compound	space group	system	experimental value	functional	result
Ta3CoBi	P21/m	-	-	DFT (LDA)	density of states within about 0.2 eV of the Fermi energy 0.704 states/eV per atom
Pd2Ni2SnGe	C2/m, no. 12	-	-	hybrid DFT (HSE06)	density of states within about 0.4 eV of the Fermi energy 0.192 states/eV per atom
cinnabar (HgS)	-	-1.5% (11-20) biaxial strain	unstrained HgS (P3221): volume = 23.55 Å³/atom (diffraction)	SevenNet-0+D3(BJ) (machine-learned potential)	mean atomic volume 23.6 A^3/atom
He	Fm-3m, no. 225	at a pressure of 4 GPa	-	DFT (LDA)	Poisson's ratio (Voigt–Reuss–Hill average) 0.305